Task: estimate the HSE03 result for H_i^{×} in HfCo4Zn8 (space group C2/m) (cell size N_atoms = 26) (remark: doubtful: the cells may be in different spin or electronic states, so their differences needn't come from the stated change).
Answer: density of states within about 0.4 eV of the Fermi level 0.271 states/eV per atom, spin polarisation near the Fermi level 12.22 %, net spin moment of the cell 14.84 μB and largest spin moment on one atom 1.861 μB

Q: What does r2SCAN give for Co_V in Ni3V2O8 (space group Cmce) (substitution level 1/4)?
A: The calculated widest gap near the Fermi level is 0.520 eV and the calculated gap between filled and empty levels is 0.000 eV.
Measurements on undoped Ni3V2O8 (Kagome staircase, commensurate antiferromagnetic state, Cmce) find a band gap of 2.35 eV (single crystal, 1.6 K, optical absorption).